Q: What does GW (G0W0@PBEsol) give for BaTiSe₃ (P3m1)?
A: The theoretical smallest direct gap is 1.359 eV.
Measurements on BaTiSe3 (P31c) find a band gap of 0.2 eV (lowest absorption edge in polarised infrared transmission).